r²SCAN+D4 predicts that cubic cesium thallium silver bromide (Cs₂TlAgBr₆) [Fm3̄m] has a lattice parameter a of 11.106 Å. In the lab, it shows a = 11.08 Å. OFR2 gives Pd a Pd spin moment of 0.28 μB.